Crystal; Symmetry; experiment; Theory; Result
Mg2RhIn; I-4m2; -; r2SCAN; "absorption of a small sphere in water (400 to 700 nm) 13 μm²/μm³; absorption of a small sphere in water (700 to 1350 nm) 6.6 μm²/μm³"
C40 VSi2; P6_422; band gap = 0 eV (a metal, no gap); r2SCAN; calculated band gap 0.0 eV
C6H18O8P2Zn; C2/c; volume = 9.61 Å³/atom (120 K, diffraction); r2SCAN+rVV10; volume 9 Å³ per atom
BaPd2InSn; P4/nmm; -; r2SCAN; "quadrupole coupling size (In) 10.0 MHz; highest NQR line (In) 1.67 MHz; field gradient Vzz (Sn) -0.82 ×10²¹ V/m²; field gradient's asymmetry (Sn) 0.00"
Sr2Zn4Ge3Si; P-4m2; -; r2SCAN; "absorption of a small sphere in water (400 to 700 nm) 10 μm²/μm³; absorption of a small sphere in water (700 to 1350 nm) 7.2 μm²/μm³"
MgZr5Ru4; P4/mmm; -; r2SCAN; "reflectance (450 nm) 47 %; reflectance (550 nm) 52 %; reflectance (633 nm) 56 %; reflectance (650 nm) 57 %"
C19H16N4S; P-1; -; r2SCAN; r2SCAN gap without the coupling 1.74 eV
Y2Cu2Sb; P4/mbm; -; r2SCAN; "interband ε2 (3 eV) 14; interband ε2 (5 eV) 6.8"